Simulation summary

Ba2SrSi (space group Pnma) / r2SCAN / volume per atom 44.1 Å^3/atom
TbH₄ (space group I4/mmm, tetragonal) / r2SCAN / volume per atom 7.7 Å^3/atom
SrHfP₂ (space group R3̄m, rhombohedral) / HSE06+D3 / volume per atom 21.6 Å^3/atom
RbBa4Bi3O (space group I4/mcm) / r2SCAN+rVV10 / volume per atom 38.2 Å^3/atom
LaYCd4 (space group Pmmm) / r2SCAN / volume per atom 25.5 Å^3/atom
LiSbS₂ (space group C2/c, monoclinic) / r2SCAN+rVV10 / volume per atom 21.0 Å^3/atom
lithium aluminum ditelluride (LiAlTe₂) (space group Ibam, orthorhombic) / r2SCAN+rVV10 / volume per atom 29.1 Å^3/atom
CrB-type strontium monosilicide (space group Cmcm, orthorhombic) / r2SCAN+rVV10 / volume per atom 27.4 Å^3/atom [experimental value: volume = 27.64 Å³/atom (diffraction)]